wurtzite-stannite Cu2MgSiS4
functional: HSE06
magnetic moment: 0.00 μB/atom

LiNiAl2 [Fm-3m]
functional: r²SCAN
volume: 12.4 Å³/atom

Bi12RhTa2ReO28 [P1]
functional: HSE06
volume: 15.0 Å³/atom

InVF3 [Pm-3m]
functional: r2SCAN+rVV10
largest atomic moment: 2.24 μB
magnetisation: 0.00 T
lead of parallel spins over the best other order: -42 meV per magnetic atom

InGa3Te4 [Pm]
functional: HSE06
calculated least direct gap: 1.60 eV
calculated band gap with spin-orbit coupling: 1.52 eV

Ti10Mo7Al47 [Pmmm]
functional: r²SCAN
volume: 15.3 Å³/atom

In4SeS3 [Pmn21], sulfur vacancy (VS)
functional: the study of a defect in HSE06 (with r2SCAN+rVV10's lattice and size correction)
distance of the S vacancy's deepest level from a band edge, by HSE06: 0.59 eV
defect's donor level by HSE06, below the conduction-band bottom: 0.95 eV

Zr5Al4 [P63/mcm]
functional: PBEsol
formation energy: -0.42 eV/atom
observed: formation enthalpy -468 kJ/mol (Knudsen effusion)

Sc4Sn2N3 [P-3m1]
functional: r²SCAN
density: 5.43 g/cm³
cohesive energy: 5.60 eV/atom
states at Fermi level: 0.27 per eV per atom

Li3SrCaPN4 [P21]
functional: r²SCAN
formation energy: -1.01 eV/atom

Ba2O [Ibam], (010) surface
functional: r2SCAN+rVV10
surface energy: 0.22 J/m2

Ni3Sn [Pmmn]
functional: r²SCAN
density: 9.76 g/cm³
energy above competing phases: 14 meV/atom
cohesive energy: 4.43 eV/atom
states at Fermi level: 0.57 per eV per atom

CuAsS2 [R-3]
functional: r2SCAN+rVV10
volume: 20.1 Å³/atom

Ni12In6TaTe12 [P21/m], (010) surface
functional: the study of adsorption in HSE06 (starting from r2SCAN+rVV10's structures)
adsorption energy of C by HSE06: 3.74 eV

PbLu5Y6O18 [P1]
functional: r²SCAN
shear modulus: 60 GPa
Young's modulus: 158 GPa

La3CSb [Pnma]
functional: r²SCAN
volume: 27.8 Å³/atom